| Formula | Symmetry | Case | Method | Calculated direct band gap [eV] | experiment |
|---|---|---|---|---|---|
| MgGeN2 | P3m1 | -0.8% isotropic strain within the (0001) plane | HSE06 | 1.547 | MgGeN2 (Pna21): band gap = 4.28 eV (film, optical transmittance) |